Calculated properties

When LuScH2Br4 in P-6m2 ((1+1) SL) is calculated with TASK, the conduction-band effective mass is 5.11 m_0.
When Al2SeS in Cmmm (1 + 1 superlattice) is calculated with TASK, the theoretical energy band gap is 1.46 eV.
We ran PBEsol on Ti2TaMoGeSi in P4mm ((1+1) SL) and found that its electronic DOS in a window of about ±0.4 eV centered on the Fermi energy is 0.666 states/eV per atom.
When a 2D slab of SnHgSe2 (2L, parallel orientation, Se eclipsing Se) is calculated with LDA, the interlayer binding energy of the bilayer is 0.145 J m⁻².
We ran HSE06 on CoCu3 in I4/mmm and found that its electronic DOS in a window of about ±0.4 eV centered on the Fermi energy is 0.251 states/eV per atom, its electron spin polarization in an energy window around EF is -8.16 % and its maximum local spin moment is 2.014 μB.
We ran r²SCAN on CdZr3 in I4/mmm and found that its theoretical energy band gap is 0.00 eV.
When BaSrMgZnSi2 in Pm ((2+2) SL) is calculated with r²SCAN, the electronic DOS in a window of about ±0.4 eV centered on the Fermi energy is 0.141 states/eV per atom.
When Sc6SiGeS4 in Pmmm ((1+1) SL) is calculated with TM (remark: doubtful: it includes the strain energy of another functional's geometry), the E_f is -1.64 eV atom⁻¹.
We ran AM05 on PtCu3 in Pm-3m and found that its electronic DOS in a window of about ±0.4 eV centered on the Fermi energy is 0.475 states/eV per atom.
When NbS in P-6m2 is calculated with PBEsol, the mean atomic volume is 15.1 A^3/atom. When it is measured, the volume is 15.55 Å³/atom (diffraction).
We ran TPSS on CaFe2Ni3 in P6/mmm and found that its net magnetic moment μ is 1.21 μB per atom.
When B19 TiPd in Pmma is calculated with MACE-MPA-0 (machine-learned potential), the E_f is -0.55 eV atom⁻¹.
We ran r²SCAN on ZrTiMn2Co2 in Imm2 ((1+1) SL) (remark: doubtful: it relaxed to a cell whose proportions differ from the given one's by over 8%) and found that its electronic DOS in a window of about ±0.4 eV centered on the Fermi energy is 0.639 states/eV per atom, its electron spin polarization in an energy window around EF is -18.36 %, its isotropic shear modulus μ (Hill approximation) is 82.51 GPa, its Young's modulus (Voigt–Reuss–Hill average) is 204.0 GPa, its largest normal-mode wavenumber at the simulation cell's Brillouin-zone center is 351.7 cm⁻¹ and its maximum local spin moment is 3.109 μB.
When merenskyite (PdTe2) is calculated with rVV10, the electronic DOS in a window of about ±0.4 eV centered on the Fermi energy is 0.532 states/eV per atom, the isotropic shear modulus μ (Hill approximation) is 21.79 GPa, the Young's modulus (Voigt–Reuss–Hill average) is 57.84 GPa, the C11 is 105.2 GPa, the C12 is 44.37 GPa and the C13 is 38.43 GPa.
When BaSrCaMg in P4mm ((1+1) SL) is calculated with OFR2, the electronic DOS in a window of about ±0.4 eV centered on the Fermi energy is 1.141 states/eV per atom.
We ran PBEsol+DMFT on Ti2CrWMn2 in P4mm ((1+1) SL) and found that its theoretical energy band gap is 0.00 eV.
We ran LAK on Ge4SeSTe2 in Pm ((1+1) SL) (remark: doubtful: the gap is so narrow that the bands may be inverted) and found that its conduction-band effective mass is 0.22 m_0.
When CsBaSb in P6_3/mmc is calculated with HSEsol, the B0 is 24 GPa.
We ran SevenNet-0 (machine-learned potential) on SnPbTe2 in P4/mmm ((1+1) SL) and found that its mean atomic volume is 34.3 A^3/atom.
We ran r2SCAN+rVV10 on RbTlF2 in Pmmn ((2+2) SL) and found that its average bond length from Rb to its 5 closest atoms is 2.719 Å.
When PbS2 in I4/mcm is calculated with r²SCAN, the density is 6.304 g/cm³, the avg. NN distance rNN is 2.418 Å, the cell length a is 6.154 Å, the c-axis lattice parameter is 7.549 Å and the ⟨dNN⟩ for S is 2.078 Å.
We ran r²SCAN on CuNi in P-3m1 ((4+4) SL) and found that its net magnetic moment μ is 0.30 μB per atom.
When a 2D slab of Mn2SSe2 (two monolayers stacked with a 180° twist, selenium above selenium) is calculated with HSE12s, the net magnetic moment μ is 1.60 μB per atom.
We ran PBEsol on NbGeO4 in P-42_1m ((2+2) SL) and found that its electronic DOS in a window of about ±0.4 eV centered on the Fermi energy is 0.286 states/eV per atom.
We ran PBEsol on MoWCo8Pt2 in P-4m2 ((1+1) SL) and found that its theoretical energy band gap is 0.00 eV.
We ran BEEF-vdW on ScAgCdP2 in P3m1 (remark: doubtful) and found that its conduction-band effective mass is 0.19 m_0.
We ran PET-OMat-S+D3(BJ) (machine-learned potential) on Fe4Ti2SiGe in P4/mmm ((1+1) SL) and found that its isotropic shear modulus μ (Hill approximation) is 150.2 GPa, its Young's modulus (Voigt–Reuss–Hill average) is 371.5 GPa, its Poisson's ratio (Voigt–Reuss–Hill average) is 0.237, its aggregate compressional wave velocity VP is 7.546 km s⁻¹, its transverse sound velocity vt of the polycrystalline aggregate is 4.432 km s⁻¹ and its θD from elastic constants is 649.9 K.
When hcp Al in P6_3/mmc is calculated with PBEsol, the mean atomic volume is 16.3 A^3/atom. In experiments on Al (Fm-3m), the volume is 16.60 Å³/atom (diffraction).
We ran optB88-vdW on Ba2GaNbO6 in Fm-3m (remark: doubtful: it includes the strain energy of another functional's geometry) and found that its E_f is -3.13 eV atom⁻¹.
We ran MACE-MPA-0 (machine-learned potential) on MgPb2SnS4 in C2/m and found that its E_f is -0.68 eV atom⁻¹.
When WC-type TaC is calculated with HSE06, the theoretical energy band gap is 0.00 eV.
We ran LDA on GeInBiSe in P3m1 (remark: doubtful: it includes the strain energy of another functional's geometry) and found that its E_f is -0.15 eV atom⁻¹.